Calculated properties

Task: estimate the HSE06 result for the (110) surface of PdCuAl2 (Fm-3m) (6.4 Å film).
Answer: calculated bandgap 0.0 eV

Q: What does r2SCAN+SOC give for a (1 0 0) slab of In1 Pd2 Ti2 (P4/mbm) (11.0-Å-thick slab)?
A: The calculated bandgap is 0.0 eV.

Q: What does PBEsol give for B4 C2 Ce2 Co3 Ir1 (C222)?
A: The calculated bandgap is 0.0 eV.

Task: estimate the PBEsol result for a (1 1 0) slab of C2 Hf3 N3 Zr2 (I4mm) (6.8-Å-thick slab).
Answer: calculated bandgap 0.0 eV

Q: What does r2SCAN+SOC give for Ti2W (I4/mmm)?
A: The calculated bandgap is 0.0 eV.

Task: estimate the HSE06 result for ordered Be$_{2}$Hf$_{0.5}$Zr$_{0.5}$ (C2/m).
Answer: calculated bandgap 0.0 eV

Task: estimate the GW (G0W0@PBE) result for S5 Ta2 (C2/c).
Answer: calculated bandgap 1.0 eV

Measurements on bulk Au0.5Pt0.5 (alloy) find a band gap of 0 eV (metallic, no gap).
Q: What does HSE06 give for the (10-10) surface of PtAu (P63/mmc) (7.3 Å film)?
A: The calculated bandgap is 0.0 eV.

Q: What does r2SCAN+SOC give for a (0 0 1) slab of Ba1 Ge3 Sr1 (Cmcm) (8.4-Å-thick slab)?
A: The calculated bandgap is 0.0 eV.

Q: What does PBEsol give for ordered MnSi$_{0.75}$Ge$_{0.25}$ (R3)?
A: The calculated bandgap is 0.0 eV.

Q: What does r2SCAN+rVV10 give for a (1 0 0) slab of Co1 Mo3 Ni2 Si3 (Imm2) (5.5-Å-thick slab)?
A: The calculated bandgap is 0.0 eV.

Q: What does HSEsol give for Au1 In1 Ni2 (P6mm)?
A: The calculated bandgap is 0.0 eV.

Experimentally, bulk Nd2 O2 S1 (P-3m1) has a band gap of 4.28 eV (optical band gap).
Task: estimate the PBEsol result for a (10$\bar{1}$1) slab of Nd2 O2 S1 (P$\bar{3}$m1) (6.0-Å-thick slab) (remark: doubtful: the run may have ended in a false, metastable or unconverged electronic or spin state).
Answer: calculated bandgap 0.0 eV

Task: estimate the HSE06 result for the (001) surface of Zr2Ti2C3 (C2/m) (5.3 Å film).
Answer: calculated bandgap 0.0 eV

Q: What does SCAN+rVV10 give for ordered Hf$_{1.5}$Zr$_{0.5}$Pd (P4mm)?
A: The calculated bandgap is 0.0 eV.

Q: What does BLYP give for a (1 1 0) slab of Al2 Ca3 Ge4 (C2/m) (15.4-Å-thick slab)?
A: The calculated bandgap is 0.0 eV.

Task: estimate the HSE06 result for Nb1 Sb1 Ti2 (P4/mmm).
Answer: calculated bandgap 0.0 eV

Task: estimate the PBEsol result for Sr3Co2RhIr3Ge6 (F222).
Answer: calculated bandgap 0.0 eV

Q: What does PBEsol give for Ge1 Ni1 Pd1 Si1 Ti1 (Imm2)?
A: The calculated bandgap is 0.0 eV.

Task: estimate the BEEF-vdW result for a (010) film of Sc3As2S (about 8 Å thick).
Answer: calculated bandgap 0.0 eV

Q: What does HSE06 give for a (001)-oriented film of Al4 Ni1 Sc2 Si2 (thickness ≈ 9 Å, indices referred to the ordered cell)?
A: The calculated bandgap is 0.0 eV.

Q: What does HSEsol give for Mg3 Y2 (P4/mmm)?
A: The calculated bandgap is 0.0 eV.

Q: What does HSE06 give for a (0 0 1) slab of Au6 In3 Sb2 (P2$_{1}$/c) (9.8-Å-thick slab)?
A: The calculated bandgap is 0.0 eV.

Measurements on bulk Au1 Sn2 (Pbca) find a band gap of 0 eV (a metal, no gap).
Q: What does HISS give for a (0 0 1) slab of Au1 Sn2 (C2/c) (4.3-Å-thick slab)?
A: The calculated bandgap is 0.0 eV.

Q: What does HSE06 give for a (10$\bar{1}$0) slab of Ru1 Sb2 Y6 (P$\bar{6}$2m) (21.1-Å-thick slab)?
A: The calculated bandgap is 0.0 eV.

Task: estimate the HSEsol result for As1 In2 P1 S6 (Imm2).
Answer: calculated bandgap 2.0 eV

Q: What does HSE06 give for Nb1 Ti2 Zn1 (I4/mmm)?
A: The calculated bandgap is 0.0 eV.

Q: What does r2SCAN give for a (1 1 0) slab of ordered ZrIn$_{0.5}$Al$_{0.5}$ (P4/mmm) (4.3-Å-thick slab)?
A: The calculated bandgap is 0.0 eV.

Q: What does HSE06 give for the (110) surface of Co5InAl4 (P4/mmm) (8.0 Å film)?
A: The calculated bandgap is 0.0 eV.

Task: estimate the HSE06 result for Al2 As2 B1 In2 P3 (Cm).
Answer: calculated bandgap 1.4 eV

Task: estimate the HSE06 result for ordered In$_{0.4}$Al$_{0.6}$Sb (I$\bar{4}$m2).
Answer: calculated bandgap 1.4 eV

Q: What does optB88-vdW give for a (1 1 1) slab of Br6 Cs2 W1 (Fm$\bar{3}$m) (6.1-Å-thick slab)?
A: The calculated bandgap is 0.0 eV.